PET-OMat-S (machine-learned potential) run on SrZrSi2 (space group Amm2) (remark: without LO-TO splitting) finished: highest optical phonon frequency at Γ = 371 cm^-1
PBEsol+D3 run on ZnCdAsI (space group R3m) (remark: without LO-TO splitting) finished: highest optical phonon frequency at Γ = 259 cm^-1
r2SCAN meta-GGA run on TaScBa2O6 (space group P4/mmm) (remark: without LO-TO splitting) finished: highest optical phonon frequency at Γ = 757 cm^-1
DFT-LDA run on WZ gallium(III) arsenide, -2.25% uniaxial strain along [11-20] (remark: without LO-TO splitting) finished: highest optical phonon frequency at Γ = 280 cm^-1 [experiment: GaAs (P63mc): highest zone-centre phonon 267 cm⁻¹ (nanostructure, Raman scattering at room temperature)]
rigid-ion Morse (force field) run on magnesium aluminum oxide (MgAl2O4) (space group Imma) (remark: without LO-TO splitting) finished: highest optical phonon frequency at Γ = 875 cm^-1 [experiment: MgAl2O4 (cubic spinel, Fd-3m): highest zone-centre phonon 768 cm⁻¹ (single crystal, confocal Raman)]
DFT-LDA run on Sc2GaN3 (space group Immm) (remark: without LO-TO splitting) finished: highest optical phonon frequency at Γ = 611 cm^-1
DFT-LDA run on ordered Ta0.5Nb0.5P (space group Imm2), -1% biaxial strain in the (010) plane (remark: without LO-TO splitting) finished: highest optical phonon frequency at Γ = 411 cm^-1
GGA-PBE run on ZnCdMgO3 (space group P3m1), +4.5% uniaxial strain along [0001], other dimensions held (remark: without LO-TO splitting) finished: highest optical phonon frequency at Γ = 520 cm^-1
GGA-PBEsol run on ordered Si0.5Sn0.5 (space group P3m1) (remark: without LO-TO splitting) finished: highest optical phonon frequency at Γ = 443 cm^-1
PET-OMat-S+D3(BJ) (machine-learned potential) run on CeAg2As2 (space group P-3m1), -1.5% biaxial strain in the (10-10) plane, other dimensions held (remark: without LO-TO splitting) finished: highest optical phonon frequency at Γ = 201 cm^-1
DFT-LDA run on GaAlNP (space group P3m1), -2% biaxial strain in the (0001) plane (remark: without LO-TO splitting) finished: highest optical phonon frequency at Γ = 695 cm^-1
PBE+D3(BJ) run on hexagonal zinc(II) selenide (remark: without LO-TO splitting) finished: highest optical phonon frequency at Γ = 222 cm^-1 [experiment: ZnSe (zinc blende, F-43m): highest zone-centre phonon 205 cm⁻¹ (powder, 300 K, Raman scattering)]
MACE-MPA-0 (machine-learned potential) run on GeSi3C6 (space group Cm) (remark: doubtful: this method may have relaxed the cell to another structure than the given one; without LO-TO splitting) finished: highest optical phonon frequency at Γ = 874 cm^-1
SevenNet-0 (machine-learned potential) run on BiInCo4 (space group P-6m2) (remark: without LO-TO splitting) finished: highest optical phonon frequency at Γ = 204 cm^-1
GGA-PBE run on rock-salt strontia (space group Fm-3m) (remark: without LO-TO splitting) finished: highest optical phonon frequency at Γ = 192 cm^-1 [experiment: highest zone-centre phonon 227 cm⁻¹ (infrared dielectric response)]
MACE-MPA-0 (machine-learned potential) run on GaSc3As4 (space group P3m1) (remark: doubtful; without LO-TO splitting) finished: highest optical phonon frequency at Γ = 233 cm^-1
GGA-PBE run on zinc-blende scandium mononitride (remark: without LO-TO splitting) finished: highest optical phonon frequency at Γ = 483 cm^-1 [experiment: ScN (Fm-3m): highest zone-centre phonon 340.7 cm⁻¹ (film, spectroscopic ellipsometry)]
PET-OMAD-S (machine-learned potential) run on C, sheet (remark: without LO-TO splitting) finished: highest optical phonon frequency at Γ = 1575 cm^-1
r2SCAN+D4 run on indium(III) phosphide (InP) (space group P6_3mc), at 10 GPa (remark: without LO-TO splitting) finished: highest optical phonon frequency at Γ = 390 cm^-1 [experiment: InP (F-43m): highest zone-centre phonon 304 cm⁻¹ (at room temperature, by Raman scattering, on a single crystal)]
PBE+D3(BJ) run on MoWS2Se2 (space group R3m), at 3 GPa (remark: without LO-TO splitting) finished: highest optical phonon frequency at Γ = 449 cm^-1
r2SCAN meta-GGA run on L10 CuNi (remark: without LO-TO splitting) finished: highest optical phonon frequency at Γ = 287 cm^-1
LAK run on rock-salt indium(III) nitride (space group Fm-3m) (remark: without LO-TO splitting) finished: highest optical phonon frequency at Γ = 255 cm^-1 [experiment: InN (F-43m): highest zone-centre phonon 457 cm⁻¹ (film, Raman scattering)]
MACE-MPA-0 (machine-learned potential) run on VTiSi2 (space group Pmm2) (remark: without LO-TO splitting) finished: highest optical phonon frequency at Γ = 381 cm^-1
SevenNet-0 (machine-learned potential) run on Bi4Mg4YbBa (space group C2/m) (remark: without LO-TO splitting) finished: highest optical phonon frequency at Γ = 217 cm^-1
PET-MAD-S 1.6 (machine-learned potential) run on La5Pb3 (space group P63/mcm) (remark: without LO-TO splitting) finished: highest optical phonon frequency at Γ = 119 cm^-1
MEAM (force field) run on CoFe2Ni (space group P4mm) (remark: without LO-TO splitting) finished: highest optical phonon frequency at Γ = 291 cm^-1
GGA-PBEsol run on lanthanum yttrium oxide (LaYO3) (space group P3m1), at 2.5 GPa (remark: without LO-TO splitting) finished: highest optical phonon frequency at Γ = 500 cm^-1
GGA-PBE run on SnSi3 (space group P-4m2) (remark: without LO-TO splitting) finished: highest optical phonon frequency at Γ = 443 cm^-1
MACE-MPA-0 (machine-learned potential) run on hR3-calcium disilicide (remark: without LO-TO splitting) finished: highest optical phonon frequency at Γ = 358 cm^-1 [experiment: CaSi2 (layered Zintl phase, R-3m): highest zone-centre phonon 415 cm⁻¹ (powder, Raman spectroscopy)]
GGA-PBEsol run on zirconium(IV) sulfide (ZrS2), ultrathin sheet, -1.5% biaxial strain in its plane (remark: without LO-TO splitting) finished: highest optical phonon frequency at Γ = 354 cm^-1
GGA-PBEsol run on Ti2CaSrO6 (space group I-42m), -3.6% biaxial strain in the (001) plane (remark: without LO-TO splitting) finished: highest optical phonon frequency at Γ = 859 cm^-1
MACE-MPA-0 (machine-learned potential) run on Zr2GaNaO6 (space group P4/mmm) (remark: without LO-TO splitting) finished: highest optical phonon frequency at Γ = 709 cm^-1